Calculated properties

crystal; symmetry; case; functional; remark; result; lab value
AsBi4ITe4; C2/m; (010)-oriented surface, 8.7 Å film; DFT (PBE); -; "mean NN distance 2.910 angstrom; geometric slab thickness excluding atomic radii 7.967 angstrom; minimum atomic pair distance r_min 2.833 angstrom"; -
InAlN2; Pmn21; -; DFT-LDA; -; computed Eg^dir 1.124 eV; Al0.5In0.5N (alloy, wurtzite, P63mc): optical gap 2.56 eV (film, sputtered on sapphire, degenerate n-type 10^20-10^21 cm-3, Burstein-Moss shifted)
HfN6Ti5; C2/m; -; DFT (PBE); -; "a 13.30 angstrom; lattice constant b 3.047 angstrom; c 6.089 angstrom; calculated density 6.940 g/cc; mean NN distance 2.107 angstrom; conventional unit-cell parameter β 103.3 degrees"; -
InAl2PAs2; I-4m2; (100) surface, 8.1 Å film; revTPSS; -; IP 5.21 eV; -
CNbTa; Cm; -; PET-OMAD-S (machine-learned potential); -; incompressibility 246 GPa; -
MoSn2; P6222; neutral missing Mo atom (v_Mo), 27-atom cell; DFT-LDA; -; "mean outward NN displacement Δr around the defect -0.017 angstrom; maximum host-atom displacement Δr_max 0.073 angstrom"; -
Hf2N3Zr2; R3m; (11-20)-oriented surface, 4.8 Å film; DFT (PBE); -; γ_surf 2.24 J m⁻²; -
MgO3Zn2; P3m1; (11-20)-oriented surface, 9.7 Å film; PBE+D3(BJ); -; computed Eg^dir 1.672 eV; MgO3Zn2 (alloy, P63mc): band gap 3.99 eV (film, optical transmission)
Al2Ga3N5; I-4m2; Pb incorporated on the Ga sublattice (Pb_Ga) (site 2 of 2), 1 in 15; PW91; doubtful: the moment doesn't fit the electron count, so bands are partly filled on this k-mesh; "M_tot per cell 0.799 μ_B; largest local magnetic moment (spin contribution) 0.099 μ_B"; -
CSi; I4/mmm; neutral missing Si atom (v_Si), under +2% of biaxial strain in the (001) plane, 32-atom cell, Si-rich; DFT (PBEsol); -; defect formation enthalpy ΔHf 2.46 eV; -
AgCuIn6; C2/m; (110)-oriented surface, 7.8 Å film; DFT (PBE); -; E_vac − EF 3.93 eV; -
MgCdTe2; R3m; Zn substituting for Mg, under -2% of biaxial strain in the (0001) plane ({111} on the underlying cubic axes), 1 in 7; MACE-MPA-0 (machine-learned potential); -; substitutional energy 0.78 eV; -
Au2Pd; I4/mmm; (001)-oriented surface, 18.1 Å film; DFT (PBEsol); doubtful: the k-mesh, or the interpolation on it, may be too coarse; DOS within ~0.2 eV of EF 0.409 states/eV per atom; -
sulvanite Cu3S4V; P-43m; -; PET-MAD-S 1.6 (machine-learned potential); -; mean atomic volume 19.7 A^3/atom; volume 19.59 Å³/atom (diffraction)
BiSbSe3; -; neutral missing Se atom (v_Se) (next to 2 Bi and 1 Sb) in a sheet, 20-atom cell; DFT-LDA; -; E_vac − E_CBM 5.00 eV; -
CSnZr2 MAX phase; P63/mmc; Sc incorporated on the Zr sublattice (Sc_Zr), 6.25% Sc; DFT (PBEsol); -; DOS within ~0.4 eV of EF 0.372 states/eV per atom; -
Ba3S4Sr; Pm-3m; Rb incorporated on the Sr sublattice (Rb_Sr), 1 in 4; PW91; doubtful: it includes the strain energy of another functional's geometry; substitutional energy 3.01 eV; -
O4SiSn; Cmmm; (010)-oriented surface, 12.9 Å film; DFT (PBEsol); -; IP 7.32 eV; -
rutile F2Mg; P42/mnm; Ag incorporated on the Mg sublattice (Ag_Mg), under +1.5% of biaxial strain in the (001) plane, 1 in 8; DFT (PBE); -; substitutional energy 7.80 eV; -
MgO2Zn; R-3m; (11-20)-oriented surface, 6.1 Å film; PBE+D3(BJ); doubtful: it includes the strain energy of another functional's geometry; γ_surf 2.37 J m⁻²; -
W2MoS6; Cm; sheet, 1 layer; HSE06@PBE; -; computed energy band gap 2.43 eV; -
HfS2Se2Ti; Pm; 2D slab, 1 layer; PBE+D3(BJ); -; enthalpy of formation -1.27 eV/atom; -
AlGaP2; R3m; (11-20)-oriented surface, 7.7 Å film; DFT (PBE); doubtful: it includes the strain energy of another functional's geometry; γ_surf 0.84 J m⁻²; -
ClY; -; S incorporated on the Cl sublattice (S_Cl) in a sheet, 25% S; DFT (PBEsol); doubtful; E_vac − EF 3.90 eV; -